Calculated properties

Formula, Symmetry, Case, Method, Result, measured
orthorhombic Ba4Ru3O10, Cmce, -, r²SCAN, N(E) within ~0.4 eV of E_F 0.324 states/eV per atom; degree of spin polarisation around E_F -54.56 %; maximum local spin moment 1.070 μ_B, "ordered moment = 1 μB (for Ru, neutron powder diffraction)"
monoclinic TaAlB, C2/c, -, r²SCAN, N(E) within ~0.4 eV of E_F 0.332 states/eV per atom, -
antifluorite Mg2Ge(110) surface, Fm-3m, slab thickness = 11.2 Å, rSCAN, electron affinity 3.71 eV, -
tetragonal TiNbRu6, P4/mmm, "neutral antisite Ti on the Ru sublattice (TiRu) (next to 8 Ru and 4 Ti), supercell size: 32 atoms, reference: pure elements", PET-MAD-S 1.6 (machine-learned potential), defect formation energy -1.08 eV, -